DFT results

According to rev-vdW-DF2, a free-standing 2D crystal of ScGeBiTe4 (space group R3m, No. 160) (1-layer-thick film) (remark: doubtful) has an IP of 5.90 eV.

According to PBEsol, a neutral v_Hf center (site 1 of 2) in Hf4CaS8 (space group R-3m, No. 166) (supercell size: 26 atoms) (remark: doubtful) has an electronic density of states near the Fermi level (within about 0.4 eV) of 0.337 states/eV per atom.

According to HSE06, a (100)-oriented AgLaSrSe3 surface (space group P2_1/m, No. 11) (22.9 Å thick film) has an IP of 5.66 eV.

According to r2SCAN+D3(BJ), a free-standing 2D crystal of tritin tetroxide (space group P2_1/c, No. 14) (2 ML) has an IP of 5.28 eV.

At the PBEsol level, Co3CuAl4 (space group P4/mmm) shows a mean atomic volume of 11.6 Å³ per atom.

At the PBEsol level, a neutral v_La center (18-fold site) in Zn6Ag5La3 (space group C2/m, No. 12) (supercell size: 28 atoms) shows an electronic density of states near the Fermi level (within about 0.4 eV) of 0.550 states/eV per atom.

At the r2SCAN+D3(BJ) level, a (110)-oriented ordered Ba0.25Sr0.75S surface (space group P4/mmm, No. 123) (9.1 Å thick film) shows an electron affinity of 1.71 eV.

According to WC, a (11-20)-oriented film of Ca2SF2 (ca. 10 Å thick, in the ordered crystal's own setting) has an IP of 4.63 eV.

At the HSE06 level, FeNi (space group I4_1/amd, No. 141) shows an electronic density of states near the Fermi level (within about 0.2 eV) of 0.300 states/eV per atom, a spin polarization around the Fermi energy of -28.71 % and a largest local spin magnetic moment μ_spin of 3.340 μ_B. Measurements on FeNi (alloy, Fm-3m) find an ordered moment of 2.6 μB (for Fe, neutron diffuse scattering).

At the PET-OMAD-S (machine-learned potential) level, Ba2Sr2Pd2Au (space group R3m) shows a polycrystalline shear wave velocity of 1.427 km s⁻¹ and a Debye temperature (elastic) of 151.6 K.

At the GLLB-SC level, ordered GaTe0.5S0.5 (space group C2/m, No. 12) (remark: doubtful) shows a conduction-band effective mass of 0.32 m₀.

At the PBEsol level, Ru2V5 (space group C2/m, No. 12) shows an E_form of -0.31 eV per atom.

At the MS-PBEl level, a (11-20)-oriented film of PdSrSb (approximately 9 Å thick, indexed in the ordered unit cell, with P on the outermost Sb sites) shows a WF of 3.19 eV.

According to HSE06, a Ba_Sr center in TaScSr2O6 (space group C2/m, No. 12) (substituted fraction x = 1/6) has a calculated maximum gap around the Fermi energy of 4.989 eV and a calculated E_LUMO − E_HOMO of 4.989 eV.

At the SOGGA11 level, Zn2SnTiHf2N2 (space group Amm2, No. 38) shows an electronic density of states near the Fermi level (within about 0.4 eV) of 0.575 states/eV per atom.

At the HISS level, Ni3Co5Fe2 (space group P3m1, No. 156) shows an electronic density of states near the Fermi level (within about 0.4 eV) of 0.265 states/eV per atom, a spin polarization around the Fermi energy of -25.99 % and a largest local spin magnetic moment μ_spin of 3.058 μ_B.

At the PET-OMat-S (machine-learned potential) level, PbHgSr (space group P6_3mc, No. 186) shows a mean atomic volume of 31.6 Å³ per atom.

At the HSE06 level, a neutral v_La center in Sn3La4 (space group I-43d, No. 220) (Sn-rich limit, 28-atom supercell) (remark: doubtful: it includes the strain energy of another functional's geometry) shows an E_form of 2.02 eV.

At the SCAN0 level, a neutral Mo_W center in Mo2WTe6 (space group P-6m2, No. 187) (supercell size: 36 atoms) shows a calculated maximum gap around the Fermi energy of 2.103 eV and a calculated E_LUMO − E_HOMO of 2.103 eV.

At the PET-OMat-S (machine-learned potential) level, CoRh (space group I4_1/amd, No. 141) shows a G_H of 111.3 GPa, a modulus of elasticity (Hill average) of 217.8 GPa, a stiffness matrix element C11 of 151.0 GPa, a stiffness matrix element C12 of 32.49 GPa, a stiffness matrix element C13 of 21.49 GPa and a stiffness matrix element C33 of 173.6 GPa.

According to SevenNet-0 (machine-learned potential), CsIO3 (space group Pmn21) has a mean atomic volume of 21.8 Å³ per atom. In experiments on CsIO3 (R3m), the volume is 20.37 Å³/atom (296 K, diffraction).

At the HSE06 level, a (11-20)-oriented ordered HfAs0.5P0.5 surface (space group R3m, No. 160) (5.5 Å thick film) shows an electronic density of states near the Fermi level (within about 0.2 eV) of 0.339 states/eV per atom.

According to HSE06, the (11-20) surface of LuTlPo2 (space group R-3m) (6.6 Å film) has a mean nearest-neighbour (NN) spacing of 3.127 angstrom, a film thickness (nucleus to nucleus) of 5.026 angstrom and a shortest interatomic distance of 2.960 angstrom.

According to PBEsol, a (100)-oriented Ag2MgSiTe4 surface (space group I-42m, No. 121) (15.7 Å thick film) has a surface formation energy of 0.45 J/m2.

According to optB88-vdW, a (100)-oriented Ru2YCP surface (space group Cmcm, No. 63) (5.6 Å thick film) has a WF of 4.35 eV.

At the HSE06 level, the (11-20) surface of Ti (space group R-3m) (5.8 Å film) shows a WF of 3.31 eV. In experiments on Ti (P63/mmc), the work function is 4.33 eV (approximate).

At the HSE06 level, a (100)-oriented Zn2IrMg2 surface (space group C2/c, No. 15) (9.1 Å thick film) shows an electronic density of states near the Fermi level (within about 0.2 eV) of 0.327 states/eV per atom.

According to PET-OMAD-S (machine-learned potential), ordered Sn0.5Ge3.5C (space group I-4m2, No. 119) (remark: without LO-TO splitting) has a maximum zone-center phonon frequency (no LO-TO splitting) of 526 cm⁻¹.

At the GW (G0W0@PBEsol) level, Ca2SiS4 (space group Fddd) shows a calculated smallest direct gap of 4.367 eV.

According to r2SCAN, ordered LaTe0.75S1.25 (space group P2, No. 3) has an E_form of -1.91 eV per atom.

At the PET-OMat-S (machine-learned potential) level, AlAu3Pd4 (space group I4/mmm, No. 139) shows a lowest zone-center optical phonon frequency (negative if imaginary) of 80.56 cm⁻¹.

According to TM, a Si_As center (site 1 of 2) in Al3PAsSb (space group P3m1, No. 156) (substituted fraction x = 1/8) (remark: doubtful: it includes the strain energy of another functional's geometry) has a substitution energy of 1.54 eV.